Simulation summary

Q: What does DFT (LDA) give for rhombohedral Zr3S2Se4 (space group R3)?
A: The mean atomic volume is 22.9 Å3/atom.

Q: What does DFT-PBEsol give for cubic TiGe (titanium germanide) (space group P213)?
A: The formation energy per atom is -0.54 eV atom⁻¹.

Q: What does DFT-r2SCAN give for tetragonal Hf-Al-Pb compound Hf4AlPb (space group I422)?
A: The mean atomic volume is 21.5 Å3/atom.

Task: estimate the AM05 result for K4SiGeAs4 (space group I222).
Answer: formation energy per atom -0.41 eV atom⁻¹

In experiments on NaYS2 (R-3m), the volume is 22.49 Å³/atom (302 K, diffraction).
Task: estimate the sX-LDA result for trigonal NaYS2 (sodium yttrium sulfide) (space group P-3m1).
Answer: mean atomic volume 22.1 Å3/atom

Task: estimate the DFT-r2SCAN result for Ti3AlC (space group Pm-3m) (remark: without LO-TO splitting).
Answer: highest Γ-point phonon frequency 693 cm⁻¹

Q: What does r²SCAN+D3(BJ) give for rhombohedral Sb2Te3 (+3.6% shear strain between [11-20] and [0001])?
A: The lowest zone-center optical phonon frequency (negative if imaginary) is 45.68 cm⁻¹.

Q: What does SevenNet-0 (machine-learned potential) give for orthorhombic Sr2CaF6 (strontium calcium fluoride) (space group Immm)?
A: The ΘD (elastic) is 380.1 K.

Q: What does DFT (LDA) give for cubic Sn3InO (tin indium oxide) (space group Pm-3m) (+1% biaxial strain in the (001) plane)?
A: The lowest zone-center optical phonon frequency (negative if imaginary) is -179.4 cm⁻¹.

Q: What does PET-MAD-S 1.6+D3(BJ) (machine-learned potential) give for rhombohedral Bi3InS6 (bismuth indium sulfide) (space group R3m)?
A: The lowest zone-center optical phonon frequency (negative if imaginary) is 20.12 cm⁻¹.

Task: estimate the SG4 result for orthorhombic MgCd2ZnTe4 (magnesium cadmium zinc telluride) (space group Amm2).
Answer: electron effective mass m* 0.09 m_e

Q: What does DFT-PBEsol give for Na2LiSb (space group F-43m) (remark: doubtful; without LO-TO splitting)?
A: The highest Γ-point phonon frequency is 258 cm⁻¹.